Simulation summary

Q: What does r2SCAN+rVV10 give for vanadium ditelluride (#187)?
A: The unit cell dimension a is 3.604 angstrom, the c-axis length is 21.64 angstrom, the theoretical density is 6.264 g/cm³, the avg. NN distance rNN is 2.708 angstrom, the min. V–1NN distance is 2.708 angstrom and the longest V–neighbour distance in the first coordination sphere is 2.709 angstrom.

Task: estimate the DFT (PBEsol) result for CsSnGaF6 (#1).
Answer: unit cell dimension a 5.661 angstrom, cell length b 5.683 angstrom, c-axis length 5.812 angstrom, theoretical density 4.384 g/cm³ and longest F–neighbour distance in the first coordination sphere 2.207 angstrom

Task: estimate the hybrid DFT (HSE06) result for GaAl2PSb2 (Imm2).
Answer: unit cell dimension a 4.191 angstrom, cell length b 12.57 angstrom, c-axis length 5.925 angstrom, theoretical density 4.237 g/cm³, avg. NN distance rNN 2.475 angstrom and average distance from Ga to its 4 nearest neighbors 2.554 angstrom

Task: estimate the DFT (r2SCAN) result for Al2AsSb (P3m1) (-1% biaxial strain in the (0001) plane).
Answer: unit cell dimension a 4.138 angstrom, c-axis length 6.932 angstrom, theoretical density 4.049 g/cm³, avg. NN distance rNN 2.512 angstrom, min. Al–1NN distance 2.470 angstrom and longest Al–neighbour distance in the first coordination sphere 2.670 angstrom

Task: estimate the r2SCAN+D3(BJ) result for Zr3SSe5 (#156) (at 2 GPa).
Answer: unit cell dimension a 3.731 angstrom, c-axis length 17.74 angstrom, theoretical density 5.439 g/cm³, avg. NN distance rNN 2.647 angstrom, min. Zr–1NN distance 2.556 angstrom and longest Zr–neighbour distance in the first coordination sphere 2.686 angstrom

Task: estimate the DFT (r2SCAN) result for CsKAg2O4 (#5) (-2% biaxial strain in the (001) plane).
Answer: unit cell dimension a 6.833 angstrom, cell length b 9.299 angstrom, c-axis length 5.821 angstrom, theoretical density 4.250 g/cm³, avg. NN distance rNN 2.202 angstrom and min. Ag–1NN distance 1.992 angstrom

Task: estimate the DFT (r2SCAN) result for GaAl2P2As (I-4m2) (+1.5% uniaxial strain along [110]).
Answer: unit cell dimension a 3.934 angstrom, c-axis length 16.51 angstrom, theoretical density 3.387 g/cm³, avg. NN distance rNN 2.390 angstrom, min. P–1NN distance 2.379 angstrom and longest P–neighbour distance in the first coordination sphere 2.385 angstrom

Q: What does DFT (r2SCAN) give for La2SbO2 (#139)?
A: The unit cell dimension a is 4.053 angstrom, the c-axis length is 14.06 angstrom, the theoretical density is 6.206 g/cm³ and the avg. NN distance rNN is 2.629 angstrom.
As measured, La2SbO2 (I4/mmm) has a = 4.067, c = 13.705 Å (anti-ThCr2Si2 type tetragonal, powder).

Task: estimate the DFT (r2SCAN) result for TiNiPt5 (#123).
Answer: unit cell dimension a 3.912 angstrom, c-axis length 7.067 angstrom, theoretical density 16.61 g/cm³ and avg. NN distance rNN 2.589 angstrom

Q: What does DFT (r2SCAN) give for HfZr2 (#139)?
A: The unit cell dimension a is 3.191 angstrom, the c-axis length is 13.56 angstrom, the theoretical density is 8.683 g/cm³ and the avg. NN distance rNN is 3.170 angstrom.

Task: estimate the DFT (r2SCAN) result for Ir2SbAsSe2 (#4) (-2.25% uniaxial strain along [001]).
Answer: unit cell dimension a 6.132 angstrom, cell length b 6.132 angstrom, c-axis length 5.977 angstrom, theoretical density 10.92 g/cm³, avg. NN distance rNN 2.491 angstrom and min. Sb–1NN distance 2.554 angstrom

Q: What does DFT (r2SCAN) give for Cd3HgS2Te2 (P3m1)?
A: The unit cell dimension a is 4.397 angstrom, the c-axis length is 14.43 angstrom, the theoretical density is 5.892 g/cm³, the avg. NN distance rNN is 2.629 angstrom, the min. Cd–1NN distance is 2.543 angstrom and the longest Cd–neighbour distance in the first coordination sphere is 2.848 angstrom.

Q: What does hybrid DFT (HSE06) give for CuGaS2 (R-3m)?
A: The unit cell dimension a is 3.611 angstrom, the c-axis length is 20.66 angstrom, the theoretical density is 4.215 g/cm³, the avg. NN distance rNN is 2.224 angstrom and the average distance from Ga to its 6 nearest neighbors is 2.455 angstrom.
In the lab, CuGaS2 (chalcopyrite, I-42d) shows a density of 4.35 g/cm³.

Q: What does DFT (PBEsol) give for HfW2C2 (#12)?
A: The unit cell dimension a is 5.337 angstrom, the cell length b is 3.078 angstrom, the c-axis length is 7.612 angstrom, the theoretical density is 15.59 g/cm³, the avg. NN distance rNN is 2.147 angstrom and the average distance from Hf to its 6 nearest neighbors is 2.273 angstrom.

Q: What does DFT (r2SCAN) give for magnesium boron nitride (#194)?
A: The unit cell dimension a is 3.535 angstrom, the c-axis length is 16.00 angstrom, the theoretical density is 2.411 g/cm³, the avg. NN distance rNN is 1.739 angstrom, the min. N–1NN distance is 1.339 angstrom and the longest N–neighbour distance in the first coordination sphere is 2.041 angstrom.
Experiment gives it a = 3.545, c = 16.035 Å (diffraction) and a density of 2.39 g/cm³ (hexagonal, Mg3BN3(I), low-pressure phase).

Task: estimate the DFT (r2SCAN) result for Ta2Si (I4/mcm).
Answer: unit cell dimension a 6.172 angstrom, c-axis length 5.044 angstrom, theoretical density 13.48 g/cm³ and avg. NN distance rNN 2.595 angstrom
Measurements on it find a = 6.142, c = 5.029 Å (C16) and a density of 13.54 g/cm³ (tetragonal, theoretical density).

Task: estimate the DFT (r2SCAN) result for Sr2Ru4Si2AsP (#38) (-2% uniaxial strain along [010]).
Answer: unit cell dimension a 5.923 angstrom, cell length b 5.793 angstrom, c-axis length 10.63 angstrom, theoretical density 6.753 g/cm³, avg. NN distance rNN 2.512 angstrom and min. P–1NN distance 2.301 angstrom

Q: What does DFT (r2SCAN) give for SrCaHf2N4 (P4mm) (-0.8% biaxial strain in the (001) plane)?
A: The unit cell dimension a is 3.953 angstrom, the c-axis length is 8.214 angstrom, the theoretical density is 6.994 g/cm³, the avg. NN distance rNN is 2.137 angstrom, the min. Hf–1NN distance is 1.996 angstrom and the longest Hf–neighbour distance in the first coordination sphere is 2.136 angstrom.

Q: What does DFT (PBEsol) give for LaInOSe2 (#129)?
A: The unit cell dimension a is 4.089 angstrom, the c-axis length is 13.38 angstrom, the theoretical density is 6.350 g/cm³ and the avg. NN distance rNN is 2.483 angstrom.

Q: What does DFT (r2SCAN) give for InB4NAs4 (#160)?
A: The unit cell dimension a is 3.414 angstrom, the c-axis length is 42.16 angstrom, the theoretical density is 5.521 g/cm³, the avg. NN distance rNN is 1.974 angstrom, the min. B–1NN distance is 1.541 angstrom and the longest B–neighbour distance in the first coordination sphere is 2.087 angstrom.

Q: What does DFT (r2SCAN) give for Nb2Ru (#69)?
A: The unit cell dimension a is 4.528 angstrom, the cell length b is 4.529 angstrom, the theoretical density is 9.600 g/cm³, the avg. NN distance rNN is 2.761 angstrom and the average distance from Nb to its 14 nearest neighbors is 2.968 angstrom.

Task: estimate the HSE06+D3 result for BClBrI (#11) (at 2 GPa).
Answer: unit cell dimension a 6.281 angstrom, cell length b 6.582 angstrom, c-axis length 6.277 angstrom, theoretical density 3.682 g/cm³, avg. NN distance rNN 1.860 angstrom and min. B–1NN distance 1.724 angstrom

Task: estimate the hybrid DFT (HSE06) result for LaAlSeS (#6) (-0.8% biaxial strain in the (001) plane).
Answer: unit cell dimension a 4.197 angstrom, cell length b 4.066 angstrom, c-axis length 5.801 angstrom, theoretical density 4.912 g/cm³, avg. NN distance rNN 2.578 angstrom and min. La–1NN distance 3.036 angstrom

Q: What does DFT (r2SCAN) give for Y3Ag2Al (P4/mmm)?
A: The unit cell dimension a is 3.601 angstrom, the c-axis length is 10.98 angstrom, the theoretical density is 5.939 g/cm³ and the avg. NN distance rNN is 3.124 angstrom.